When lanthanum fluoride (space group P6_3/mmc) (under uniaxial strain of -1% in the [0001] direction) is calculated with HSE06 hybrid DFT, the calculated smallest direct gap is 9.655 eV and the median energy of the optical transitions is 15.03 eV. Experiment gives unstrained LaF3 (P-3c1) a band gap of 9.7 eV.

When ordered Ba0.5Sr0.5Te (space group P4/mmm) is calculated with HSE06 hybrid DFT, the calculated smallest direct gap is 2.383 eV.

When Mg2Nb2O7 (space group C2/m) is calculated with r2SCAN meta-GGA, the calculated smallest direct gap is 3.997 eV.

When Ba2ZnBi2 (space group Ibam) (under uniaxial strain of -2.4% in the [010] direction) is calculated with HSE06 hybrid DFT, the calculated smallest direct gap is 0.822 eV, the energy relative to the unstrained cell is 4.538 meV/atom and the uniaxial stress, positive in tension is -1.608 GPa.

When MgCdGe2As4 (space group P1) is calculated with HSE06 hybrid DFT, the calculated smallest direct gap is 0.986 eV.

When Ge3H12AlN (space group R3m) is calculated with mBJ, the calculated smallest direct gap is 6.006 eV.

When ScBiO3 (space group Cc) (at 5 gigapascals) is calculated with HSE06 hybrid DFT, the calculated smallest direct gap is 3.824 eV.

When AlBN2 (space group P-6m2) is calculated with QSGW, the calculated smallest direct gap is 5.373 eV.

When ordered CdSe0.5Te0.5 (space group P3m1) is calculated with DFT-LDA (remark: doubtful: the gap is so narrow that the bands may be crossed or inverted), the calculated smallest direct gap is 0.070 eV.

When MgHfN2 (space group P3m1) (ε_biax = -1.5% in the (11-20) plane) is calculated with HSE06 hybrid DFT, the calculated smallest direct gap is 4.452 eV and the mean in-plane stress, positive in tension is -6.190 GPa.

When Mg2C (space group Fm-3m) (+2% uniaxial strain along [111], other dimensions held) is calculated with PBEsol+D3(BJ), the calculated smallest direct gap is 1.543 eV.

When C12H24N2Te2 (space group P-1) is calculated with PBEsol+D3(BJ), the calculated smallest direct gap is 1.054 eV.

When Na2SiSe3 (space group Cmc21) (-0.5% biaxial strain in the (001) plane) is calculated with GLLB-SC, the calculated smallest direct gap is 4.405 eV.

When CaSb2O4 (space group I4/mmm) (same cell size and shape as CaIn2O4) is calculated with DSH, the calculated smallest direct gap is 2.850 eV.

We ran DD-r2SCANH on potassium niobate (space group Pm-3m) (at 16 gigapascals) and found that its calculated smallest direct gap is 4.215 eV.

We ran HSE06 hybrid DFT on stannite-type Cu2ZnGeTe4 ([001], [100] shear strain component = +2.25%) and found that its calculated smallest direct gap is 0.451 eV.

We ran WC on Cs2NiBrCl5 (space group I4mm) and found that its calculated smallest direct gap is 0.713 eV.

We ran PBE0 on Ba2MgMoO6 (space group Fm-3m) and found that its calculated smallest direct gap is 4.284 eV and its median energy of the optical transitions is 10.36 eV. When it is measured, the band gap is 2.7 eV (powder, diffuse reflectance).

When SnPtS2Te2 (space group Imm2) (-2% uniaxial strain along [010]) is calculated with HSE06 hybrid DFT (remark: doubtful), the calculated smallest direct gap is 0.296 eV.

We ran CAM-B3LYP on Zr2Hf2S7Se (space group Cm) (at 4 gigapascals) and found that its calculated smallest direct gap is 3.456 eV.

When C10H10O4Te2 (space group P-1) is calculated with DD-r2SCANH, the calculated smallest direct gap is 4.903 eV.

When C5H11NO5 (space group Cc) (at 4 gigapascals) is calculated with DD-r2SCANH, the calculated smallest direct gap is 9.192 eV.

We ran DFT (PBEsol) on barium chromate (space group I4_1/a) (under uniaxial strain of -1.5% in the [100] direction) and found that its calculated smallest direct gap is 2.578 eV. Experimentally, unstrained BaCrO4 (Pnma) has a band gap of 2.6 eV.

We ran HSE06 hybrid DFT on Hg2Mg2S3Te (space group Cm) and found that its calculated smallest direct gap is 1.115 eV and its median energy of the optical transitions is 5.797 eV.

When C8H4N2Se2 (space group P2_1/c) is calculated with r2SCAN+D3(BJ)-ATM, the calculated smallest direct gap is 2.965 eV.

When BaCaAl4Se4Te4 (space group C222) is calculated with SCAN, the calculated smallest direct gap is 2.856 eV.

When Fr2ZrH6 (space group P-3m1) is calculated with RS-DDH, the calculated smallest direct gap is 3.477 eV.

When tellurium (space group C2/c) is calculated with r2SCAN-L, the calculated smallest direct gap is 0.656 eV. When Te (P3121) is measured, the band gap is 0.33 eV.

We ran r2SCAN meta-GGA on ordered Sn1.5Si1.5N4 (space group C2) (under uniaxial strain of +1.5% in the [001] direction) and found that its calculated smallest direct gap is 1.934 eV.

We ran PBEsol+D3 on Rb2MgCdF6 (space group Fm-3m) (ε_biax = -2% in the (001) plane) and found that its calculated smallest direct gap is 5.077 eV.

When NaBeAs (space group P4/nmm) is calculated with HSE06 hybrid DFT, the calculated smallest direct gap is 2.034 eV and the hole mass (harmonic mean over directions) is 0.291 m_e.

When SO2 (space group Aea2) (+0.8% uniaxial strain along [100]) is calculated with r2SCAN+D3(BJ), the calculated smallest direct gap is 3.613 eV.